Relaxed structures from a DFT study of As on O's site in HfO2 (P21/c); threefold O site, As relaxed off the site, like an interstitial beside a vacancy

They can include metastable forms, forms that only their symmetry keeps from distorting, and reference structures, such as a clean host or a free molecule. Many lattices were held, and may come from another functional.

A supercell with the defect (1 As, 24 Hf and 47 O atoms, charge +5), relaxed in r2SCAN:
72
Lattice="5.95 -5.1583 -5.2013 5.95 5.1583 -5.2013 9.3195 0 5.1823" pbc="T T T"
Hf 12.722 0.117 -9.005
O 11.491 1.295 -7.774
O 11.779 -1.347 -7.739
O 8.454 0.892 -6.999
Hf 10.142 -0.157 -6.761
Hf 15.672 -0.243 -6.832
Hf 7.268 -2.763 -6.275
Hf 7.261 2.387 -6.297
O 14.161 -1.763 -6.081
O 9.126 -1.715 -5.953
O 8.93 3.515 -5.958
As 13.394 -0.194 -5.442
O 11.714 -0.928 -5.257
O 15.918 1.198 -5.325
O 10.641 1.349 -5.213
O 16.453 -1.292 -5.13
O 6.231 -1.235 -5.111
O 6.177 3.906 -5.148
O 13.008 1.648 -4.411
O 7.939 -3.407 -4.277
O 7.905 1.826 -4.308
Hf 14.93 -2.496 -4.107
Hf 9.605 -2.425 -4.082
Hf 14.836 2.752 -4.138
Hf 9.603 2.854 -4.119
O 13.745 -0.691 -3.766
Hf 6.838 0.202 -3.7
Hf 17.056 0.223 -3.706
Hf 11.615 0.347 -3.475
O 8.599 -0.782 -3.428
O 18.788 -0.821 -3.426
O 8.555 4.471 -3.264
O 10.407 -3.827 -2.725
O 5.261 1.319 -2.726
O 15.459 1.317 -2.742
O 10.2 1.4 -2.571
O 11.002 3.767 -2.586
O 5.725 -1.307 -2.527
O 10.855 -1.325 -2.542
O 15.925 -1.336 -2.527
O 12.634 -4.35 -1.812
O 12.651 0.818 -1.819
O 2.461 0.888 -1.766
O 7.492 0.734 -1.7
Hf 4.15 -0.15 -1.555
Hf 9.214 -0.275 -1.469
Hf 14.443 -0.152 -1.532
Hf 6.38 2.277 -1.172
Hf 11.566 -2.759 -1.083
Hf 6.231 -2.583 -1.001
Hf 11.543 2.335 -1.016
O 8.127 -1.952 -0.929
O 13.276 -1.711 -0.897
O 13.238 3.396 -0.848
O 15.026 -3.908 -0.127
O 9.917 1.198 -0.056
O 15.02 1.24 -0.147
O 4.858 1.358 -0.114
O 10.395 -1.298 0.072
O 5.297 -1.155 0.065
O 12.283 -3.427 0.782
O 12.23 1.705 0.828
O 7.163 1.834 0.805
Hf 13.985 -2.345 1.036
Hf 13.943 2.771 1.053
Hf 6.081 0.281 1.446
Hf 11.058 0.159 1.524
O 7.744 -0.842 1.662
O 12.773 -0.875 1.766
O 9.505 1.312 2.525
O 9.988 -1.351 2.668
Hf 8.419 -0.228 3.642

A supercell with the defect (1 As, 48 Hf and 95 O atoms, charge +5), relaxed in r2SCAN:
144
Lattice="-4.2297 10.3166 -5.1886 -4.2297 -10.3166 -5.1886 -6.8102 0 10.3962" pbc="T T T"
Hf -7.59 0.113 -8.998
O -8.57 -1.378 -7.715
O -8.812 1.274 -7.741
O -6.832 -4.342 -6.971
Hf -10.208 -0.157 -6.747
Hf -8.033 -2.925 -6.346
Hf -8.158 2.57 -6.165
O -6.214 -1.767 -6.056
O -6.292 3.264 -6.066
As -6.986 -0.212 -5.441
O -4.498 -9.086 -5.272
O -4.469 -3.926 -5.279
O -4.495 1.184 -5.315
O -4.484 6.381 -5.296
O -8.648 -0.957 -5.226
O -9.679 1.313 -5.204
O -7.256 -3.376 -4.387
O -7.334 1.654 -4.383
O -7.29 6.917 -4.346
Hf -5.545 -7.502 -4.121
Hf -5.447 -2.509 -4.099
Hf -5.531 2.782 -4.099
Hf -5.558 7.925 -4.128
Hf -10.749 -2.421 -4.04
O -6.636 -0.693 -3.756
Hf -3.307 -4.979 -3.654
Hf -8.431 -4.921 -3.668
Hf -3.328 0.204 -3.674
Hf -3.334 5.336 -3.698
Hf -8.443 5.408 -3.63
O -6.712 -5.975 -3.428
O -11.792 -0.815 -3.366
Hf -8.713 0.357 -3.435
O -6.736 4.266 -3.427
O -4.885 -3.851 -2.682
O -10.007 -3.809 -2.669
O -4.928 1.33 -2.709
O -4.917 6.445 -2.712
O -10.135 1.432 -2.58
O -4.472 -6.474 -2.483
O -9.509 -1.293 -2.523
O -4.5 -1.343 -2.515
O -4.411 3.816 -2.503
O -9.5 3.866 -2.471
O -7.713 -4.27 -1.789
O -2.642 0.828 -1.779
O -7.716 0.883 -1.775
O -7.675 6.043 -1.76
O -2.637 -4.375 -1.726
O -12.858 0.818 -1.702
Hf -6.037 -5.324 -1.517
Hf -5.926 -0.147 -1.477
Hf -5.985 4.93 -1.523
Hf -11.156 -0.202 -1.431
Hf -8.857 -2.758 -1.062
Hf -3.77 -2.797 -1.067
Hf -3.748 2.384 -1.076
Hf -8.852 7.552 -1.072
Hf -8.881 2.453 -1.006
O -7.122 -1.689 -0.911
O -7.16 -6.857 -0.803
O -2.052 -1.752 -0.829
O -12.28 -1.72 -0.75
O -7.135 3.449 -0.799
O -2.021 3.422 -0.804
O -6.966 8.604 -0.741
O -10.446 -3.88 -0.08
O -5.346 -3.89 -0.097
O -10.411 1.253 -0.063
O -5.319 1.268 -0.101
O -10.389 6.413 -0.095
O -5.33 6.469 -0.093
O -9.937 -6.388 0.115
O -4.874 -6.363 0.125
O -9.943 -1.238 0.088
O -4.829 -1.22 0.093
O -9.939 3.912 0.133
O -4.83 3.946 0.096
O -8.13 -3.386 0.812
O -3.013 1.742 0.833
O -8.099 1.777 0.839
O -8.192 -8.547 0.862
O -13.248 -3.408 0.863
O -13.229 1.693 0.914
O -8.171 6.922 0.876
Hf -6.517 -7.467 1.105
Hf -11.502 -2.41 1.074
Hf -6.382 -2.364 1.065
Hf -11.509 2.771 1.09
Hf -6.375 2.835 1.102
Hf -9.304 -4.925 1.517
Hf -9.186 0.222 1.453
Hf -4.194 0.229 1.522
Hf -9.312 5.343 1.556
O -7.479 -0.802 1.735
O -7.572 -5.933 1.788
O -2.414 -0.798 1.775
O -12.654 4.289 1.804
O -7.556 4.339 1.786
O -12.63 -0.777 1.93
O -10.868 -3.835 2.52
O -5.762 -3.787 2.516
O -10.813 1.302 2.487
O -5.746 1.349 2.501
O -10.882 6.45 2.513
O -10.193 -1.413 2.642
O -10.351 -6.498 2.714
O -5.206 -1.311 2.715
O -10.361 3.802 2.717
O -5.257 3.856 2.705
O -10.368 8.96 2.698
O -8.562 -4.354 3.433
O -8.596 0.781 3.434
O -3.429 0.893 3.41
O -8.568 5.998 3.445
Hf -11.497 -0.268 3.57
Hf -11.895 -5.39 3.672
Hf -6.831 -5.362 3.701
Hf -6.814 -0.213 3.684
Hf -11.937 4.915 3.689
Hf -6.832 4.955 3.69
Hf -9.737 -7.938 4.141
Hf -9.634 -2.855 4.147
Hf -9.673 2.377 4.129
Hf -4.656 2.385 4.118
Hf -9.75 7.489 4.113
O -7.992 -6.915 4.392
O -7.942 -1.767 4.37
O -7.981 3.41 4.369
O -6.214 1.247 5.089
O -10.776 -6.418 5.325
O -10.73 -1.302 5.276
O -5.662 -1.241 5.302
O -10.834 3.874 5.303
O -10.804 9.048 5.26
O -8.971 -3.453 6.044
O -9.016 1.741 6.027
Hf -7.238 -2.377 6.284
Hf -7.257 2.781 6.284
Hf -5.088 0.215 6.728
O -8.436 -0.863 6.967
O -8.422 4.301 6.974
O -6.652 1.325 7.701
Hf -7.716 -0.22 8.848

A supercell with the defect (1 As, 24 Hf and 47 O atoms, charge +5), relaxed in HSE06:
72
Lattice="5.9533 -5.1465 -5.1997 5.9533 5.1465 -5.1997 9.3196 0 5.1751" pbc="T T T"
Hf 12.73 0.11 -9.001
O 11.513 1.288 -7.764
O 11.778 -1.347 -7.738
O 8.476 0.903 -7.009
Hf 10.156 -0.157 -6.76
Hf 15.668 -0.25 -6.822
Hf 7.274 -2.758 -6.269
Hf 7.274 2.381 -6.292
O 14.172 -1.77 -6.067
O 9.137 -1.7 -5.932
O 8.927 3.526 -5.939
As 13.423 -0.175 -5.42
O 11.752 -0.897 -5.267
O 15.938 1.196 -5.325
O 10.655 1.356 -5.207
O 16.457 -1.293 -5.126
O 6.231 -1.234 -5.108
O 6.175 3.892 -5.145
O 13.031 1.591 -4.451
O 7.948 -3.416 -4.288
O 7.92 1.809 -4.32
Hf 14.937 -2.496 -4.113
Hf 9.603 -2.431 -4.078
Hf 14.85 2.747 -4.139
Hf 9.608 2.849 -4.117
O 13.755 -0.705 -3.757
Hf 6.845 0.201 -3.696
Hf 17.069 0.219 -3.704
Hf 11.62 0.338 -3.475
O 8.592 -0.803 -3.41
O 18.788 -0.835 -3.412
O 8.551 4.452 -3.251
O 10.414 -3.828 -2.719
O 5.276 1.313 -2.724
O 15.476 1.31 -2.746
O 10.21 1.387 -2.572
O 10.996 3.756 -2.584
O 5.72 -1.304 -2.526
O 10.854 -1.325 -2.546
O 15.927 -1.336 -2.526
O 12.654 -4.323 -1.828
O 12.669 0.835 -1.846
O 2.476 0.904 -1.779
O 7.503 0.738 -1.713
Hf 4.154 -0.145 -1.555
Hf 9.217 -0.275 -1.472
Hf 14.451 -0.152 -1.537
Hf 6.397 2.276 -1.167
Hf 11.572 -2.759 -1.082
Hf 6.228 -2.569 -1.003
Hf 11.548 2.328 -1.016
O 8.119 -1.935 -0.907
O 13.27 -1.689 -0.883
O 13.231 3.402 -0.834
O 15.035 1.238 -0.156
O 15.038 -3.9 -0.131
O 9.933 1.192 -0.057
O 4.871 1.363 -0.11
O 10.392 -1.299 0.072
O 5.293 -1.152 0.066
O 12.299 -3.434 0.765
O 12.249 1.68 0.808
O 7.175 1.81 0.794
Hf 13.986 -2.337 1.025
Hf 13.948 2.761 1.048
Hf 11.066 0.159 1.523
Hf 6.08 0.279 1.452
O 7.73 -0.866 1.678
O 12.768 -0.889 1.78
O 9.517 1.303 2.52
O 9.985 -1.349 2.664
Hf 8.42 -0.231 3.636

A supercell with the defect (1 As, 24 Hf and 47 O atoms, charge +5), relaxed in PBEsol:
72
Lattice="5.9388 -5.1564 -5.1834 5.9388 5.1564 -5.1834 9.2859 0 5.1461" pbc="T T T"
Hf 12.695 0.123 -8.972
O 11.458 1.301 -7.75
O 11.767 -1.339 -7.713
O 8.434 0.871 -6.957
Hf 15.647 -0.257 -6.818
Hf 10.131 -0.165 -6.734
Hf 7.253 -2.77 -6.251
Hf 7.247 2.376 -6.273
O 14.147 -1.763 -6.073
O 9.11 -1.734 -5.951
O 8.928 3.492 -5.96
As 13.373 -0.155 -5.427
O 15.86 1.187 -5.309
O 11.676 -0.937 -5.239
O 10.627 1.344 -5.197
O 16.429 -1.294 -5.123
O 6.222 -1.235 -5.098
O 6.176 3.906 -5.134
O 12.986 1.633 -4.403
O 7.915 -3.392 -4.251
O 7.885 1.837 -4.287
Hf 14.902 -2.485 -4.107
Hf 9.59 -2.42 -4.076
Hf 14.81 2.754 -4.13
Hf 9.59 2.855 -4.11
O 13.714 -0.694 -3.742
Hf 6.82 0.209 -3.688
Hf 17.011 0.221 -3.701
Hf 11.577 0.332 -3.469
O 8.592 -0.765 -3.436
O 18.755 -0.805 -3.445
O 8.544 4.474 -3.269
O 10.383 -3.826 -2.721
O 5.25 1.326 -2.71
O 15.417 1.315 -2.736
O 10.17 1.4 -2.565
O 10.987 3.752 -2.595
O 5.722 -1.303 -2.526
O 10.823 -1.334 -2.536
O 15.895 -1.338 -2.537
O 12.59 -4.371 -1.801
O 12.614 0.8 -1.812
O 7.472 0.728 -1.691
O 2.448 0.866 -1.742
Hf 4.151 -0.151 -1.55
Hf 9.192 -0.282 -1.469
Hf 14.408 -0.164 -1.541
Hf 6.373 2.286 -1.164
Hf 11.528 -2.769 -1.089
Hf 6.21 -2.584 -1.006
Hf 11.512 2.323 -1.025
O 8.109 -1.962 -0.937
O 13.244 -1.73 -0.918
O 13.214 3.374 -0.872
O 14.975 1.235 -0.155
O 14.978 -3.911 -0.139
O 9.891 1.192 -0.065
O 4.848 1.354 -0.112
O 10.371 -1.302 0.06
O 5.284 -1.154 0.06
O 12.234 -3.414 0.779
O 12.191 1.719 0.83
O 7.145 1.843 0.802
Hf 13.947 -2.343 1.016
Hf 13.911 2.775 1.033
Hf 6.061 0.288 1.431
Hf 11.024 0.163 1.506
O 7.724 -0.839 1.638
O 12.747 -0.859 1.729
O 9.472 1.312 2.508
O 9.964 -1.354 2.64
Hf 8.398 -0.236 3.615
